Calculated properties

Be3CdS3Se (R3m) | r2SCANh | calculated minimum vertical band gap 2.003 eV
AlGa2N3 (P3m1) | WC | calculated minimum vertical band gap 2.283 eV; vs measured: AlGa2N3 (alloy, P63mc): band gap 4.09 eV (film, photoluminescence peak)
CdMgTe2 (R3m) | PBE+D3(BJ) | calculated minimum vertical band gap 1.230 eV
AlGaIn2N4 (Pmm2) | DFT-LDA | calculated minimum vertical band gap 0.874 eV
2H-CuGaO2 (P63/mmc), -0.8% biaxial strain in the (0001) plane | AM05 | calculated minimum vertical band gap 1.598 eV; vs measured: unstrained CuGaO2 (Pna21): band gap 1.47 eV (powder, diffuse reflectance absorption edge)
MoO6W (Pmm2) | DFT (PBE) | calculated minimum vertical band gap 0.650 eV
Al4O5 (Cmcm) | HSE06@PBE | calculated minimum vertical band gap 1.833 eV
GeSnTe2 (R-3m) | r2SCAN meta-GGA | calculated minimum vertical band gap 0.281 eV
Al3As2P (Cmc2_1), -1.5% uniaxial strain parallel to [010] | HSE06@PBE | calculated minimum vertical band gap 2.728 eV
BiSbSTe2, sheet, +3% biaxial strain in its plane | HSE06@PBE | calculated minimum vertical band gap 1.406 eV
zinc blende BP | GW (G0W0@LDA) | calculated minimum vertical band gap 4.271 eV; vs measured: BP (F-43m): smallest direct gap 4.25 eV (film, photo- and electroreflectance)
GeBi2Sb2Te7 (P3m1), +1% biaxial strain in the (0001) plane | DFT-LDA | calculated minimum vertical band gap 0.182 eV